crystal; space group; case; theory; remark; result; measured
VIrSi2; Pmc21; -; MACE-MPA-0 (machine-learned potential); -; volume per atom 13.2 Å3/atom; -
SnO; Cmc21; -; DFT-LDA; -; volume per atom 16.9 Å3/atom; volume 19.88 Å³/atom (diffraction)
antimony sulfide iodide; Pnma, orthorhombic; relaxed from Pna2_1; r2SCAN+D3(BJ); -; calculated minimum direct band gap 1.941 eV; smallest direct gap 1.88 eV (paraelectric, along c, 298 K, E parallel to c, absorption edge)
VMo4Si10; I4/mmm; -0.8% uniaxial strain along [001]; GGA-PBEsol; -; volume per atom 13.1 Å3/atom; -
Cu2ZnSnS4; I-42m; -2% uniaxial strain along [001]; GGA-PBE; -; "unit-cell edge length a 5.509 Å; lattice parameter c 10.75 Å; density 4.472 g/cc; mean nearest-neighbour (NN) spacing 2.342 Å; shortest Zn nearest-neighbour distance 2.372 Å; longest Zn–neighbour distance in the first coordination sphere 2.372 Å"; "unstrained Cu2ZnSnS4 (I-42m): a = 5.434, c = 10.856 Å (single crystal, single-crystal diffraction); unstrained Cu2ZnSnS4 (kesterite, I-42m): density 4.567 g/cm³ (powder, X-ray density, X-ray diffraction)"
rhombohedral perovskite lanthanum gallium oxide; -; -1.5% equibiaxial strain in (0001); GGA-PBEsol; -; (0001) out-of-plane strain 1.071 %; -
MgZnO₂; P3m1, trigonal; -; PW91; -; volume per atom 12.3 Å3/atom; -
Cu₂InGaO₄; P3̄m1, trigonal; -; GGA-PBE; -; volume per atom 12.9 Å3/atom; -
w-boron nitride; P6₃mc, hexagonal; +0.8% equibiaxial strain in (101̄0); r2SCAN+D3(BJ)-ATM; -; calculated minimum direct band gap 8.944 eV; BN (hexagonal (h-BN), P63/mmc): smallest direct gap 6.4 eV (film, 300 K, photocurrent spectroscopy)
yttrium diboride; P6/mmm, hexagonal; lattice parameters set to ScB₂ values; GGA-PBEsol; -; "second-order elastic constant C13 201.9 GPa; second-order elastic constant C33 565.3 GPa; second-order elastic constant C44 281.6 GPa; Hill-averaged Poisson ratio 0.204; polycrystalline longitudinal elastic wave velocity vl 9.735 km s⁻¹; transverse acoustic velocity vT in polycrystalline form 5.937 km s⁻¹"; -
FeTe; -; sheet; HSE; doubtful: this k-mesh is coarse for a metal; vacuum work function 4.89 eV; -
PbGeTi₂O₆; P4/mmm, tetragonal; external pressure of 20 GPa; TPSS; -; calculated minimum direct band gap 1.771 eV; -
InGa₅N₆; Cm, monoclinic; +1% equibiaxial strain in (001); SevenNet-0 (machine-learned potential); -; "total energy per atom referenced to zero strain 2.115 meV/atom; average of the two in-plane principal stresses (tension taken as positive) 2.708 GPa"; -
CaPb₂Zr₃O₉; P4mm, tetragonal; -; GGA-PBEsol; -; heat of formation -2.81 eV/atom; -
Fe₅CoPtNi; P4/mmm, tetragonal; uniaxially strained by -0.8% along [010]; GGA-PBEsol; -; "average DOS within approximately ±0.2 eV of the Fermi level 1.008 states/eV per atom; near-EF spin polarization -39.88 %; largest single-site spin moment (m_max) 2.595 μ_B; total energy per atom referenced to zero strain 0.131 meV/atom; tension-positive uniaxial stress -0.394 GPa"; -
WMo₃N₄; P3m1, trigonal; ordering with P3m1 symmetry, 12% of pairs unlike; MACE-MPA-0 (machine-learned potential); -; "arithmetic mean of the Voigt and Reuss shear moduli 213.8 GPa; Young's modulus (Voigt–Reuss–Hill average) 551.0 GPa; maximum zone-centre phonon frequency ω_max of the modelled cell 623.4 cm^-1; energy relative to the ordered P3̄m1 structure 0.842 meV/atom"; -
germanium carbide; P3m1, trigonal; -; r²SCAN; -; volume per atom 11.9 Å3/atom; -
GaAl₂BN₄; P3m1, trigonal; -; PET-OMAD-S (machine-learned potential); -; heat of formation -0.99 eV/atom; -
HfZrMo₄N₆; R3, rhombohedral; -; BLYP; doubtful: it includes the strain energy of another functional's geometry; heat of formation -0.88 eV/atom; -
K2TaSbO6; Fm-3m; -; PET-OMAD-S (machine-learned potential); -; "polycrystalline longitudinal elastic wave velocity vl 7.213 km s⁻¹; transverse acoustic velocity vT in polycrystalline form 4.277 km s⁻¹; Debye temperature from elastic constants 605.8 K"; -
MgZn₃O₄; Cm, monoclinic; -1.2% equibiaxial strain in (100); rigid-ion Morse (force field); -; "total energy per atom referenced to zero strain 1.897 meV/atom; average of the two in-plane principal stresses (tension taken as positive) -2.215 GPa"; -
NiZnSb; F-43m; on the lattice of NiMnSb; GGA-PBE; -; "average DOS within approximately ±0.2 eV of the Fermi level 0.358 states/eV per atom; average vF 8.801 10⁵ m/s; largest single-site spin moment (m_max) 0.000 μ_B"; -
Sc₅Ga₂N₇; R3̄m, rhombohedral; -; GGA-PBE; -; volume per atom 11.0 Å3/atom; -
Ni₃Cd₂Ga; P4/mmm, tetragonal; -; GGA-PBEsol; -; heat of formation -0.16 eV/atom; -